{"compound": "Pd2Pb2Ge", "space_group": "Cm", "method": "r²SCAN", "volume [Å³ per atom]": 22}
{"compound": "Ga3PtSc3Ge2", "space_group": "P-62m, No. 189", "method": "r²SCAN", "volume [Å³ per atom]": 17}
{"compound": "rock salt ZrC", "space_group": "Fm-3m, No. 225", "measured": "volume = 12.98 Å³/atom (298 K, diffraction)", "method": "r²SCAN", "volume [Å³ per atom]": 13}
{"compound": "DyNa2Cl5", "space_group": "P2_1/c, No. 14", "method": "r2SCAN+rVV10", "volume [Å³ per atom]": 27}
{"compound": "YLiRb2Cl6", "space_group": "I4/m, No. 87", "method": "r2SCAN+rVV10", "volume [Å³ per atom]": 27}
{"compound": "GaNaP2S6", "space_group": "P312, No. 149", "method": "optB86b-vdW", "volume [Å³ per atom]": 22}
{"compound": "LiBiOCl2", "space_group": "P4/nmm", "method": "r2SCAN+rVV10", "volume [Å³ per atom]": 18}
{"compound": "Ac2Ti2O7", "space_group": "Fd-3m", "method": "r²SCAN", "volume [Å³ per atom]": 14}
{"compound": "Tl2TiTeO6", "space_group": "R3", "method": "rev-vdW-DF2", "volume [Å³ per atom]": 17}
{"compound": "fluorite-type SnO2", "measured": "SnO2 (P42/mnm): volume = 11.91 Å³/atom (diffraction)", "method": "PBE", "volume [Å³ per atom]": 11}
{"compound": "Fe2CeSi2", "space_group": "I4/mmm, No. 139", "system": "no spin", "method": "r²SCAN", "volume [Å³ per atom]": 15}
{"compound": "NaTe2O4Cl", "space_group": "P4/mmm, No. 123", "method": "r2SCAN+rVV10", "volume [Å³ per atom]": 15}